Computed values

compound & symmetry & case & functional & remark & result & measured \\
\hline
CsRbIn$_{2}$Br$_{4}$ & C2 & - & LAK & - & average electron effective mass 0.64 m₀ & - \\
Pt$_{4}$Au$_{5}$ & I4/mmm & - & EAM (force field) & without LO-TO splitting & ω$_{max}$(Γ) 139 cm-1 & - \\
HfCoAl2 & Cmcm & (001) surface, 9.9 Å film & DFT (LDA) & - & vacuum work function 4.1 eV & - \\
MgZn$_{6}$S$_{7}$ & R3m & Cl-for-S substitution (site 7 of 7), substituted fraction x = 1/21 & PET-OMat-S+D3(BJ) (machine-learned potential) & - & substitution energy E$_{sub}$ 0.4 eV & - \\
SrTiPd$_{6}$ & P4/mmm & neutral vacant Sr site, 32-atom simulation cell, with respect to the elemental phases & TM & doubtful: it includes the strain energy of another functional's geometry & formation energy 3.3 eV & - \\
InGaNAs & R3m & (11$\bar{2}$0) surface plane, t$_{film}$ = 9.3 Å & hybrid DFT (HSE06) & - & theoretical minimum direct energy gap 0.444 eV & - \\
montroydite (mercury oxide) & - & Cd-for-Hg substitution, substituted fraction x = 1/16 & PET-OMat-S (machine-learned potential) & doubtful: it includes the strain energy of another functional's geometry & substitution energy E$_{sub}$ -1.1 eV & - \\
PtNi$_{5}$ & P$\bar{3}$m1 & (10$\bar{1}$0) surface plane, t$_{film}$ = 4.4 Å & PET-OMat-S (machine-learned potential) & - & surface energy σ 2.1 J/m² & - \\
CdZnSSe & P$\bar{4}$m2 & Hg-for-Zn substitution (next to 4 S), substituted fraction x = 1/8 & hybrid DFT (HSE06) & - & theoretical largest eigenvalue gap in the neighborhood of the Fermi level 1.904 eV; theoretical energy separation between the highest filled and lowest empty states 1.904 eV & Cd0.5Zn0.5S0.5Se0.5 (wurtzite, P63mc): band gap = 2.45 eV (film, 300 K, optical transmission) \\
Al4P2AsSb & Amm2 & neutral Al-on-Sb antisite, 32-atom cell & DFT (LDA) & - & theoretical energy separation between the highest filled and lowest empty states 0.000 eV & - \\
InGa5Al4P6Sb4 & C2 & - & DFT (PBEsol) & - & E$_{f}$ -0.2 eV/atom & - \\
AgNi$_{2}$GaF$_{8}$ & Cmmm & - & HISS & - & theoretical energy band gap 4.3 eV & - \\
Na$_{6}$CdGe$_{2}$ & C2/m & Sb-for-Cd substitution, substituted fraction x = 1/4 & DFT (PBEsol) & - & average DOS within approximately ±0.4 eV of the Fermi level 0.291 states/eV per atom & - \\
KFeAlH$_{6}$ & C2 & - & DFT (PBEsol) & - & average electron effective mass 1.40 m₀ & - \\
Y$_{5}$Zn$_{2}$Bi & I4/mcm & neutral vacant Y site (12-fold site), 32-site supercell & DFT (LDA) & - & average DOS within approximately ±0.4 eV of the Fermi level 0.999 states/eV per atom & - \\
MgGa$_{2}$SiN$_{4}$ & I$\bar{4}$2m & (100) surface plane, t$_{film}$ = 11.4 Å & DFT (LDA) & - & EA 6.0 eV & - \\